{"compound": "AgYBaSeS2", "space_group": "P21/m, monoclinic", "method": "r2SCAN meta-GGA", "bulk modulus [GPa]": 50}
{"compound": "KPt5", "space_group": "P6/mmm", "method": "r2SCAN meta-GGA", "bulk modulus [GPa]": 161}
{"compound": "Sr3Pt2O7", "space_group": "Cmc21", "method": "r2SCAN meta-GGA", "bulk modulus [GPa]": 143}
{"compound": "Cs2TeSe2", "space_group": "Cmc21, orthorhombic", "method": "r2SCAN+rVV10", "bulk modulus [GPa]": 16}
{"compound": "CdBaSiTe4", "space_group": "Ama2, orthorhombic", "method": "r2SCAN+rVV10", "bulk modulus [GPa]": 25}
{"compound": "ZnNdAsO", "space_group": "R-3m, rhombohedral", "method": "r2SCAN meta-GGA", "bulk modulus [GPa]": 95}
{"compound": "AlZn7OF15", "space_group": "Pmm2, orthorhombic", "method": "r2SCAN+rVV10", "bulk modulus [GPa]": 123}
{"compound": "Ac2Ba2GeSe2S", "space_group": "Pmma, orthorhombic", "method": "r2SCAN meta-GGA", "bulk modulus [GPa]": 48}
{"compound": "La2BeB7", "space_group": "Pmc21", "method": "r2SCAN meta-GGA", "bulk modulus [GPa]": 144}
{"compound": "α-Al4SiC4", "method": "r2SCAN meta-GGA", "bulk modulus [GPa]": 163, "experiment": "bulk modulus 182 GPa (powder, 295 K, energy-dispersive synchrotron X-ray diffraction to 6 GPa)"}
{"compound": "LuO", "space_group": "Fm-3m, cubic", "method": "r2SCAN meta-GGA", "bulk modulus [GPa]": 158}
{"compound": "ZnBaSbF", "space_group": "P4/nmm, tetragonal", "method": "r2SCAN+rVV10", "bulk modulus [GPa]": 49}